tetragonal TiPbO3 in P4mm, no. 99; GGA-PBEsol; length of lattice vector a 3.875 Å; calculated density 7.995 g cm⁻³; mean nearest-neighbour distance 1.999 Å; d_min(Pb–first shell) 2.508 Å; longest Pb–X distance (X = first-shell neighbor) 2.782 Å; vs experimental value: a = 3.902, c = 4.156 Å (tetragonal perovskite, single crystal, 298 K, neutron diffraction), density = 7.96 g/cm³
monoclinic Al2GaBN4 in Cm, no. 8; GGA-PBE; length of lattice vector a 20.84 Å; cell parameter along the b axis 2.907 Å; lattice parameter c 5.198 Å; calculated density 4.018 g cm⁻³; mean nearest-neighbour distance 1.764 Å; conventional-cell β 91.19 degrees
cubic In2Mn21P6 in Fm-3m, no. 225; GGA-PBE; length of lattice vector a 11.23 Å
hexagonal In2SeS in P-6m2, no. 187, +2% isotropic strain within the (0001) plane; PBE+D3(BJ); length of lattice vector a 4.024 Å; lattice parameter c 16.18 Å; calculated density 4.987 g cm⁻³; mean nearest-neighbour distance 2.610 Å; d_min(In–first shell) 2.567 Å; longest In–X distance (X = first-shell neighbor) 2.796 Å
w-BN in P63mc, -1% uniaxial strain along [1-100]; DFT-LDA; length of lattice vector a 2.509 Å; lattice parameter c 4.183 Å; calculated density 3.594 g cm⁻³; mean nearest-neighbour distance 1.540 Å; d_min(N–first shell) 1.540 Å; longest N–X distance (X = first-shell neighbor) 1.565 Å; vs experimental value: unstrained BN (w-BN, wurtzite-like, P63mc): density = 3.49 g/cm³; unstrained BN (wurtzite, P63mc): a = 2.55 Å (300 K)
monoclinic NbTaN2 in C2/m, no. 12, -3% isotropic strain within the (001) plane; GGA-PBEsol; length of lattice vector a 11.82 Å; cell parameter along the b axis 2.861 Å; lattice parameter c 5.180 Å; calculated density 12.51 g cm⁻³; mean nearest-neighbour distance 2.135 Å; d_min(N–first shell) 2.128 Å
tetragonal Co2Cs6O5 in P42/mnm, no. 136; PBE+U; length of lattice vector a 7.288 Å; lattice parameter c 12.87 Å
rhombohedral GeSi3C in R3m, no. 160; GGA-PBE; length of lattice vector a 3.607 Å; lattice parameter c 45.18 Å; calculated density 3.305 g cm⁻³; mean nearest-neighbour distance 2.133 Å; d_min(Si–first shell) 1.911 Å; longest Si–X distance (X = first-shell neighbor) 2.429 Å
tetragonal Mn5Ta3B2 in P4/mbm, no. 127; GGA-PBE; length of lattice vector a 8.815 Å; lattice parameter c 3.046 Å
rhombohedral SiC in R3m, no. 160; rev-vdW-DF2; length of lattice vector a 3.095 Å; lattice parameter c 21.76 Å; calculated density 2.212 g cm⁻³; mean nearest-neighbour distance 1.787 Å; shortest Si nearest-neighbor distance 1.787 Å; vs experimental value: SiC (4H, P63mc): density = 3.2 g/cm³
V2SeS in C2/m; GGA-PBEsol; length of lattice vector a 13.48 Å; cell parameter along the b axis 3.211 Å; lattice parameter c 5.699 Å; calculated density 6.303 g cm⁻³; mean nearest-neighbour distance 2.357 Å; conventional-cell β 114.5 degrees
tetragonal Pt3W in I4/mmm, no. 139, -0.75% isotropic strain within the (001) plane; GGA-PBE; length of lattice vector a 3.890 Å; lattice parameter c 8.150 Å; calculated density 20.71 g cm⁻³; mean nearest-neighbour distance 2.750 Å; d_min(W–first shell) 2.750 Å; longest W–X distance (X = first-shell neighbor) 2.817 Å
PbCdSSe in P63mc; rev-vdW-DF2; length of lattice vector a 4.125 Å; lattice parameter c 15.53 Å; calculated density 6.250 g cm⁻³; mean nearest-neighbour distance 2.675 Å
cubic CrKCs2F6 in Fm-3m, no. 225; PBE+U; length of lattice vector a 9.179 Å; vs experimental value: a = 9.004 Å (diffraction)
trigonal Al2Ga3InAs6 in P3m1, no. 156, +0.5% isotropic strain within the (11-20) plane; r²SCAN; length of lattice vector a 4.058 Å; lattice parameter c 20.16 Å; calculated density 4.798 g cm⁻³; mean nearest-neighbour distance 2.480 Å; d_min(In–first shell) 2.568 Å; longest In–X distance (X = first-shell neighbor) 2.647 Å
cubic ZrO2; GGA-PBEsol; length of lattice vector a 5.054 Å; calculated density 6.342 g cm⁻³; mean nearest-neighbour distance 2.188 Å; vs experimental value: a = 5.08 Å (fluorite), density = 5.89 g/cm³ (cubic, single crystal, synthetic gem cubic zirconia)
trigonal YF3 in P-3m1, no. 164, at 12 gigapascals; GGA-PBEsol; length of lattice vector a 3.749 Å; lattice parameter c 4.211 Å; calculated density 4.726 g cm⁻³; mean nearest-neighbour distance 2.174 Å; vs experimental value: YF3 (Pnma) at ambient pressure: density = 5.07 g/cm³
rhombohedral Sn5SeTe4 in R-3m, no. 166, +1% isotropic strain within the (0001) plane; GGA-PBEsol; length of lattice vector a 4.445 Å; lattice parameter c 53.21 Å; calculated density 6.471 g cm⁻³; mean nearest-neighbour distance 3.106 Å; d_min(Sn–first shell) 3.011 Å; longest Sn–X distance (X = first-shell neighbor) 3.152 Å
BiNbO4 in Pnna; GGA-PBEsol; length of lattice vector a 5.693 Å; cell parameter along the b axis 11.66 Å; lattice parameter c 4.992 Å; calculated density 7.334 g cm⁻³; mean nearest-neighbour distance 1.950 Å; d_min(Bi–first shell) 2.150 Å; vs experimental value: a = 5.683, b = 11.717, c = 4.985 Å (diffraction, on the paper's own axes); BiNbO4 (phase not stated): density = 7.297 g/cm³ (from XRD lattice parameters)
monoclinic LaCN2Cl in P21/m, no. 11, +1.5% isotropic strain within the (001) plane; GGA-PBEsol; length of lattice vector a 5.388 Å; cell parameter along the b axis 4.045 Å; lattice parameter c 7.374 Å; calculated density 4.509 g cm⁻³; mean nearest-neighbour distance 1.852 Å; d_min(La–first shell) 2.562 Å; vs experimental value: LaCN2Cl (P21/m): a = 5.33, b = 4.03, c = 7.545 Å (single crystal, 293 K, single-crystal X-ray diffraction, on the paper's own axes)
rhombohedral SiC4 in R3m, no. 160, -1% isotropic strain within the (0001) plane; GGA-PBE; length of lattice vector a 2.749 Å; lattice parameter c 34.24 Å; calculated density 3.385 g cm⁻³; mean nearest-neighbour distance 1.614 Å; d_min(C–first shell) 1.532 Å; longest C–X distance (X = first-shell neighbor) 1.850 Å
orthorhombic NiPtSi2 in Pmn21, no. 31; GGA-PBE; length of lattice vector a 3.523 Å; cell parameter along the b axis 5.402 Å; lattice parameter c 5.836 Å; calculated density 9.267 g cm⁻³; mean nearest-neighbour distance 2.366 Å; d_min(Ni–first shell) 2.371 Å
HfSn3S8 in P-4m2, at 1.5 GPa; r²SCAN+D3(BJ); length of lattice vector a 4.234 Å; lattice parameter c 14.56 Å; calculated density 5.032 g cm⁻³; mean nearest-neighbour distance 2.462 Å; d_min(Hf–first shell) 2.423 Å; longest Hf–X distance (X = first-shell neighbor) 2.423 Å
CsCl-type FeCo; GGA-PBEsol; length of lattice vector a 2.811 Å; calculated density 8.581 g cm⁻³; mean nearest-neighbour distance 2.434 Å; vs experimental value: a = 2.86 Å (wairauite), density = 8.2 g/cm³ (wairauite)
Cu2GaAlO4 in P-3m1, -1% biaxial strain in the (0001) plane; GGA-PBEsol; length of lattice vector a 2.882 Å; lattice parameter c 11.41 Å; calculated density 5.820 g cm⁻³; mean nearest-neighbour distance 1.874 Å; d_min(Al–first shell) 1.919 Å; longest Al–X distance (X = first-shell neighbor) 1.919 Å
trigonal W5ZrN6 in P-31m, no. 162, -0.5% uniaxial strain parallel to [1-100]; GGA-PBE; length of lattice vector a 4.983 Å; lattice parameter c 5.826 Å; calculated density 14.45 g cm⁻³; mean nearest-neighbour distance 2.194 Å; d_min(W–first shell) 2.177 Å; longest W–X distance (X = first-shell neighbor) 2.225 Å
trigonal AlIn3P3As in P3m1, no. 156, -0.75% uniaxial strain parallel to [0001]; r²SCAN; length of lattice vector a 4.128 Å; lattice parameter c 13.49 Å; calculated density 4.498 g cm⁻³; mean nearest-neighbour distance 2.492 Å; d_min(In–first shell) 2.538 Å; longest In–X distance (X = first-shell neighbor) 2.621 Å
Rb4MnFe3F12 in Cmmm; PBE+U; length of lattice vector a 8.600 Å; cell parameter along the b axis 16.76 Å; lattice parameter c 4.302 Å
tetragonal Al2NiNb in I-4m2, no. 119, +1.5% isotropic strain within the (001) plane; GGA-PBEsol; length of lattice vector a 3.830 Å; lattice parameter c 7.954 Å; calculated density 5.851 g cm⁻³; mean nearest-neighbour distance 2.708 Å; d_min(Ni–first shell) 2.708 Å; longest Ni–X distance (X = first-shell neighbor) 2.761 Å
trigonal AlGa4In3Se8 in P3m1, no. 156; PBE+D3(BJ); length of lattice vector a 3.858 Å; lattice parameter c 32.51 Å; calculated density 5.080 g cm⁻³; mean nearest-neighbour distance 2.538 Å
orthorhombic Fe3SiO5 in Pmn21, no. 31; PBE+U; length of lattice vector a 6.700 Å; cell parameter along the b axis 4.639 Å; lattice parameter c 6.638 Å
orthorhombic CrNiO4 in Cmcm, no. 63; r²SCAN; length of lattice vector a 5.470 Å; cell parameter along the b axis 8.158 Å; lattice parameter c 6.108 Å; calculated density 4.257 g cm⁻³; mean nearest-neighbour distance 1.713 Å; d_min(Ni–first shell) 1.975 Å; vs experimental value: a = 5.484, b = 8.22 Å (powder, X-ray diffraction, on the paper's own axes)